TiNiSi (F-43m), (110) surface, 9.9 Å film by MACE-MPA-0+D3(BJ) (machine-learned potential) => surface energy 2.69 J/m²
B2AsSb (R3m, no. 160), neutral As vacancy, supercell size: 28 atoms, reference: pure elements by GGA-PBE => ΔEf 5.38 eV
InAl6P5As2 (Imm2, no. 44), neutral P-on-As antisite defect (next to 2 Al and 2 In), supercell size: 28 atoms, reference: pure elements by PET-OMat-S (machine-learned potential) => ΔEf -0.24 eV
TiAl2 (Cmmm, no. 65), neutral Ti vacancy, 36-atom simulation cell by r2SCAN meta-GGA => DOS near EF (about ±0.4 eV) 0.468 states/eV per atom
GeSi2N4 (P21/m), (010) surface, 7.4 Å film by GGA-PBE => ionization potential (IP) 5.68 eV
orthorhombic Ta3N5(001) surface, 5.1 Å thick film by optB88-vdW => ionization potential (IP) 5.26 eV; vs experiment: Ta3N5 (orthorhombic, Cmcm): ionisation energy 6.2 eV (nanostructure, UPS)
CaF2 (Pnma), (010) surface, 7.1 Å film by DFT-LDA => electron affinity (EA) 0.94 eV
InGa2Al3N6 (P31m, no. 157) by SevenNet-l3i5+D3(BJ) (machine-learned potential) => mixing energy relative to GaAlN2 and InAlN2 in the P3m1 structure -5.635 meV/atom
Fe3NiB2 (Fmm2), (110) surface, 7.2 Å film by GGA-PBE => DOS near EF (about ±0.2 eV) 0.665 states/eV per atom, spin polarization near the Fermi level -32.44 %, maximum local spin moment 2.649 μ_B
SnGeSi6 (Cm) by PET-MAD-S 1.6 (machine-learned potential) => modulus of rigidity (Hill average) 46.79 GPa, Young's modulus (Voigt–Reuss–Hill average) 116.9 GPa, mixing energy relative to GeSi3 and SnSi3 in the C2/m structure 3.667 meV/atom, isotropic Poisson ratio (VRH) 0.249, calculated Vickers hardness (empirical relation) 7.066 GPa, longitudinal sound velocity vl (polycrystalline) 6.426 km s⁻¹
tetragonal WSi2(110) surface, 13.7 Å thick film by PW91 => work function 4.36 eV; vs experiment: WSi2 (I4/mmm): work function 4.62 eV
ε-InSe, two-dimensional (2D) nanosheet, 1-layer-thick film by PBE+D3(BJ) => formation energy -0.42 eV atom⁻¹